crystal & symmetry & system & functional & remark & result & expt. \\
\hline
hafnium nickel silicide HfNi$_{3}$Si$_{2}$ & C2/m, monoclinic & - & DFT (r2SCAN) & - & net moment 0.00 μB per atom & - \\
MgHfO3 & R3c & (11-20) surface & DD-RSH-CAM, as a correction to r²SCAN+rVV10 & about 0.4 eV less on a face of like energy & ionisation energy by DD-RSH-CAM 9.34 eV; electron affinity by DD-RSH-CAM 0.97 eV & - \\
CaAu & Cmcm & - & r²SCAN+rVV10 & - & volume 24.8 Å³ per atom & - \\
YHf2N3 & P-3m1 & (01-14) surface & DFT (r2SCAN) & - & adsorption energy of H by r2SCAN -0.66 eV; adsorption energy of N by r2SCAN 0.02 eV; adsorption energy of H less that of N by r2SCAN -0.679 eV & - \\
NbS3-I & P-1 & - & DD-r²SCANH with spin-orbit coupling & - & calculated band gap 1.08 eV & band gap 1.0 eV (photoconduction edge) \\
sodium beryllium tin arsenide NaBe$_{7}$Sn$_{8}$As$_{16}$ & I-4, tetragonal & - & DFT (r2SCAN) & - & bulk modulus 62 GPa & - \\
lithium zinc silicate & Pc, monoclinic & - & hybrid DFT (HSE06) & - & energy of formation -2.40 eV per atom & - \\
strontium germanide Sr$_{2}$Ge$_{3}$ & Cmcm, orthorhombic & - & DFT (r2SCAN) & - & energy of formation -0.58 eV per atom & - \\
lutetium indium aluminum phosphide LuIn$_{3}$Al$_{8}$P$_{12}$ & P1, triclinic & - & a fit to the RPA's screening (on r²SCAN's bands) & - & inverse range of the screening 1.20 Å⁻¹ & - \\
Ga$_{2}$Zn$_{3}$CdAg$_{2}$S$_{8}$ & P1, triclinic & - & hybrid DFT (HSE06) & - & calculated least direct gap 2.67 eV; calculated band gap with spin-orbit coupling 2.66 eV & - \\
hafnium germanide HfGe & Fm-3m, cubic & - & DFT (r2SCAN) & - & density 10.49 g/cm³; cohesive energy 5.81 eV/atom; states at Fermi level 0.209 per eV per atom & - \\
Mn-Sn compound Mn$_{5}$Sn$_{7}$ & I4mm, tetragonal & (100) face & DFT (r2SCAN) & - & surface energy 0.74 J/m² & - \\
Be2PbGeP4 & I-4 & - & a fit to the RPA's screening (on r²SCAN's bands) & - & inverse range of the screening 1.24 Å⁻¹ & - \\
ZnMg$_{15}$Ge$_{8}$Si$_{8}$N$_{32}$ & P1, triclinic & - & r²SCANh & - & net moment 0.00 μB per atom & - \\
Li-Mn-Al compound LiMn$_{2}$Al$_{8}$ & Pbam, orthorhombic & - & DFT (r2SCAN) & - & largest atomic moment 2.28 μB; magnetisation 0.27 T; size of the spin polarisation at Fermi level 17 %; lead of parallel spins over the best other order 27 meV per magnetic atom & - \\
columbite-type magnesium metavanadate & Pbcn, orthorhombic & interstitial C & DFT (r2SCAN) & - & volume that one added C atom takes up 10.1 Å³; change of the cell's net moment with one C atom added 4 μB & - \\
niobium cobalt germanide Nb$_{2}$Co$_{3}$Ge & P6$_{3}$/mmc, hexagonal & (11-20) face & DFT (r2SCAN) & - & surface energy 2.38 J/m² & - \\
lanthanum titanium oxide La$_{4}$Ti$_{3}$O$_{12}$ & R-3, rhombohedral & - & r²SCAN0 & - & net moment 0.00 μB per atom & - \\
chalcopyrite zinc silicon arsenide (110) & I-42d, tetragonal & - & the study of adsorption in HSE06+D4 (starting from r²SCAN's structures) & - & adsorption energy of H by HSE06+D4 -0.08 eV & - \\
lithium titanium vanadium oxide Li$_{3}$Ti$_{2}$V$_{3}$O$_{10}$ & P-1, triclinic & - & hybrid DFT (HSE06) & - & net moment 0.00 μB per atom & - \\
Sc2Ge & Pnma & - & r²SCAN+rVV10 & - & volume 19.9 Å³ per atom & - \\
Au$_{4}$HgGe$_{2}$S$_{7}$ & Cc, monoclinic & - & DD-RSH-CAM with spin-orbit coupling & - & calculated excess of the least direct gap over the band gap by DD-RSH-CAM 0.01 eV & - \\
YCuZnAs2 & P3m1 & - & r²SCAN+rVV10 & - & density 6.35 g/cm³; energy above competing phases 7 meV/atom; cohesive energy 4.07 eV/atom & - \\
RuLa$_{16}$O$_{16}$Se$_{3}$S$_{8}$ & Cm, monoclinic & - & DFT (r2SCAN) & - & energy of formation -3.06 eV per atom & - \\